PtNiGeSi (P2_1/m, monoclinic), neutral Ge antisite on the Pt site, 32-atom simulation cell / PBE / DOS within ~0.4 eV of EF: 0.384 states/eV per atom
NaCl-type SnSe(001) surface, 9.0 Å thick layer / HSE06 / computed minimum direct energy gap: 0.640 eV; vs experiment: bulk SnSe (orthorhombic (GeS-type, Pnma)): smallest direct gap = 1.07 eV (single crystal, 20 K, photoreflectance)
ZnHgSTe(11-20) surface (P3m1, trigonal), 6.5 Å thick layer / r2SCAN / electron affinity (EA): 4.1 eV
RhCuAl4 (I422), (100) surface, 5.9 Å film / LDA (remark: doubtful) / DOS within ~0.2 eV of EF: 0.436 states/eV per atom
NbMo(110) surface (I4_1/amd, tetragonal), 9.0 Å thick layer / optB88-vdW / E_vac − EF: 4.6 eV
PtAgCuZn (Pmm2), (110) surface, 8.9 Å film / r2SCAN (remark: doubtful: the k-mesh, or the interpolation on it, may be too coarse) / E_vac − EF: 4.8 eV
LuGa3 (Pm-3m) / r2SCAN / a: 4.170 angstrom / density: 8.795 g/cm³ / average nearest-neighbor distance: 2.949 angstrom / minimum atomic pair distance r_min: 2.949 angstrom; vs experiment: a = 4.169 Å (diffraction)
CaBi2(001) surface (Cmcm, orthorhombic), 11.3 Å thick layer / AM05 / specific surface energy: 0.6 J/m²
TaWMoSi6 (Cm, monoclinic), neutral W antisite on the Si site (next to 2 Mo, 5 Si and 3 Ta), 27-atom simulation cell / r2SCAN / mean radial displacement of the defect's first coordination shell (positive outward): 0.023 angstrom / maximum host-atom displacement: 0.046 angstrom
FeB-type HfSi, Nb replacing Hf, Nb doping level: 12.5% / r2SCAN / DOS within ~0.4 eV of EF: 0.291 states/eV per atom
InGa3As2Sb2 (P3m1) / PBE / mean atomic volume: 28 A^3/atom
BiSbTe3 (R3m, rhombohedral), atomically thin sheet, 3-layer-thick film / HSE06@PBE (remark: doubtful) / ionization potential (IP): 4.7 eV
NiV2O6 (C2/m, monoclinic), atomically thin sheet, layer number N = 1 / rev-vdW-DF2 / average nearest-neighbor distance: 1.731 angstrom / thickness t measured between outermost atomic centres: 6.083 angstrom / a: 3.087 angstrom / b-axis lattice constant: 9.577 angstrom
InI, sheet / PBEsol / electron affinity (EA): 2.9 eV
RhBi, thin film exposing the (10-10) face, thickness of about 7 Å, with substitution of the outermost Bi by Zn / PBE / E_vac − EF: 4.6 eV
Mg3ZnCd2Te6 (P31m) / PBEsol / polycrystalline longitudinal elastic wave velocity vl: 3.470 km/s / S-wave velocity of the polycrystalline material: 1.661 km/s / Debye temperature derived from elastic moduli: 173.9 K
HfWO4 (P2_1, monoclinic) / PET-MAD-S 1.6 (machine-learned potential) / mean atomic volume: 11 A^3/atom
ordered Ge1.5Si1.5N4 (P3, trigonal), neutral H interstitial defect, 28-atom cell, chemical potentials of the pure elements / PBEsol / defect formation enthalpy ΔHf: 2.2 eV
ordered Sn0.5Ge0.5(11-20) surface (R-3m, rhombohedral), H-terminated 8.6 Å slab / PBEsol / ionization potential (IP): 4.5 eV
Si3C(11-20) surface (R3m, rhombohedral), 4.9 Å thick layer / PBEsol / DOS within ~0.2 eV of EF: 0.354 states/eV per atom
TaS2 (R-3m, rhombohedral) / PBE+D3(BJ) / DOS within ~0.2 eV of EF: 0.476 states/eV per atom
Ru2PtNi(110) surface (Pmmm, orthorhombic), 4.3 Å thick layer / PBEsol / DOS within ~0.2 eV of EF: 1.559 states/eV per atom
α-Li2O(110) surface, 8.2 Å thick layer / rigid-ion Morse (force field) / specific surface energy: 0.9 J/m²
PbGe (F-43m), neutral Ge-on-Pb antisite, 32-atom cell / PBE / DOS within ~0.4 eV of EF: 0.216 states/eV per atom